First-principles data

Task: estimate the PBE+D3(BJ) result for HfSnF8 (P2).
Answer: calculated Eg 4.11 eV

Q: What does PBEsol give for RuCoPtSi6 (P3m1)?
A: The average volume per atom is 14.4 A^3/atom.

Q: What does PBE+D3(BJ) give for CuSnO₂ (P4mm, #99) (at a pressure of 4 GPa)?
A: The a-axis lattice constant is 3.883 Å, the length of lattice vector c is 3.562 Å, the mass density is 6.625 g cm⁻³, the avg. NN distance rNN is 2.038 Å and the ⟨dNN⟩ (Cu site, 4-fold coordination) is 1.969 Å.

Task: estimate the PBE result for MoTi₄N₅ (R-3m, #166).
Answer: average volume per atom 9.7 A^3/atom

Q: What does PBE give for Al₂GaIn₃N₆ (P3m1, #156) (under uniaxial strain of +0.8% in the [11-20] direction)?
A: The average volume per atom is 13.5 A^3/atom.

Q: What does PBEsol give for Pb3O2Se (I4/mmm)?
A: The mass density is 9.408 g cm⁻³, the avg. NN distance rNN is 2.520 Å, the a-axis lattice constant is 3.981 Å, the length of lattice vector c is 16.31 Å and the mean first-shell distance ⟨R⟩ for the Pb site is 2.701 Å.

Q: What does MACE-MPA-0 (machine-learned potential) give for Ga₄MgCdO₈ (F-43m, #216)?
A: The ΔHf is -2.03 eV/atom.

Q: What does PBE give for a two-dimensional crystal of Pt₂TiS₂Se₄ (uniaxially strained by +2% along a shortest lattice vector) (remark: doubtful)?
A: The electron affinity (EA) is 4.92 eV.

Task: estimate the PBE result for hcp V.
Answer: DOS near EF (about ±0.2 eV) 1.787 states/eV per atom

Task: estimate the PBEsol result for CsCl-type RbI (+2% (001) biaxial strain) (remark: without LO-TO splitting).
Answer: ω_max(Γ) 56 cm-1
In experiments on RbI (Fm-3m), the highest zone-centre phonon is 76 cm⁻¹ (film, far-infrared transmission).

Q: What does LAK give for MgZnSe2 (Cm) (+0.8% biaxial strain in the (100) plane)?
A: The conduction-band effective mass is 0.20 m_0.

Task: estimate the PBE+U result for NiZrF6 (Fm-3m).
Answer: bulk modulus B 94 GPa

Q: What does PBEsol give for HgK₂O₂ (I4/mmm, #139)?
A: The average volume per atom is 20.8 A^3/atom.
When it is measured, the volume is 21.47 Å³/atom (diffraction).

Task: estimate the SevenNet-l3i5+D3(BJ) (machine-learned potential) result for Al₄TeSe₂S (P3m1, #156).
Answer: bulk modulus B 23 GPa

Task: estimate the PBEsol result for BiCu (P6₃/mmc, #194) (under uniaxial strain of +3.6% in the [1-100] direction).
Answer: lowest zone-center optical phonon frequency (negative if imaginary) 55.89 cm-1

Q: What does GFN1-xTB (tight binding) give for Si₂GeSn (P-4m2, #115) (-1% (110) biaxial strain)?
A: The lowest zone-center optical phonon frequency (negative if imaginary) is 31.61 cm-1.

Task: estimate the TPSS result for MoH (P4₂/mmc, #131).
Answer: DOS near EF (about ±0.2 eV) 0.555 states/eV per atom and ⟨vF⟩ 4.890 10⁵ m/s

Q: What does PET-OMAD-S (machine-learned potential) give for cubic SnP?
A: The total energy with respect to the I4mm structure is -8.25 meV atom⁻¹.

Task: estimate the HSE06 result for a two-dimensional crystal of ReVS₄ (uniaxially strained by +3% along a shortest lattice vector).
Answer: calculated Eg (direct) 1.715 eV

Q: What does PBE+D3 give for CdSnO₂ (P4mm, #99)?
A: The calculated Eg is 0.54 eV.

Q: What does HSEsol give for a two-dimensional crystal of GeSe (uniaxially strained by +1.2% along a shortest lattice vector)?
A: The electron affinity (EA) is 3.40 eV.

Q: What does LDA give for Nb₃Ta₂C₅ (C2/m, #12) (remark: doubtful: it includes the strain energy of another functional's geometry)?
A: The ΔHf is -0.69 eV/atom.

Task: estimate the r²SCAN result for Cr₄S₃Se₃ (R3, #146) (under uniaxial strain of -0.8% in the [0001] direction) (remark: doubtful).
Answer: conduction-band effective mass 0.36 m_0

Q: What does PBE give for Zr₂HfGeO₈ (P-4m2, #115) (at a pressure of 5 GPa)?
A: The a-axis lattice constant is 3.524 Å, the length of lattice vector c is 10.55 Å, the mass density is 7.116 g cm⁻³, the avg. NN distance rNN is 2.012 Å, the shortest center-to-vertex distance in the O coordination polyhedron is 1.971 Å and the maximum first-shell O–neighbour separation r_max is 2.034 Å.

Q: What does PBEsol give for AlNO4 (P3121)?
A: The a-axis lattice constant is 4.412 Å, the length of lattice vector c is 10.48 Å, the mass density is 2.959 g cm⁻³, the avg. NN distance rNN is 1.439 Å and the minimum Al–neighbor distance d_min is 1.787 Å.

Task: estimate the PBE result for NiCoFe₂ (P4mm, #99).
Answer: magnetization M 1.96 μB per atom

Q: What does TPSS give for monoclinic KO₃Cl (remark: doubtful: it includes the strain energy of another functional's geometry)?
A: The ΔHf is -0.67 eV/atom.
Experiment gives it a formation enthalpy of -93.5 kcal/mol (monoclinic, 298 K).

Q: What does B3LYP give for AlGa₂BP₄ (Cm, #8)?
A: The calculated Eg is 2.37 eV.

Task: estimate the SevenNet-0 (machine-learned potential) result for Cr₂Mo₄CN₅ (P3m1, #156) (-3.6% (0001) biaxial strain).
Answer: strain energy Es 39.05 meV atom⁻¹ and average in-plane stress (tensile positive) -20.98 GPa

Q: What does PBEsol give for PtNi (P-6m2, #187) (under uniaxial strain of +1.2% in the [0001] direction)?
A: The DOS near EF (about ±0.2 eV) is 1.746 states/eV per atom, the ⟨vF⟩ is 2.477 10⁵ m/s, the spin polarization near the Fermi level is -76.46 %, the largest single-site spin moment (m_max) is 0.851 μB and the axial stress under uniaxial loading (tensile positive) is 3.253 GPa.
As measured, unstrained Ni0.5Pt0.5 (alloy, Fm-3m) has an ordered moment of 0.28 μB (for Ni, magnetic diffuse neutron scattering).

Q: What does PBE give for Ti₄S₃Se₅ (P3m1, #156) (remark: doubtful: it includes the strain energy of another functional's geometry)?
A: The ΔHf is -1.18 eV/atom.

Task: estimate the LDA result for A15 V₃Si (+1% (111) biaxial strain) (remark: without LO-TO splitting).
Answer: ω_max(Γ) 358 cm-1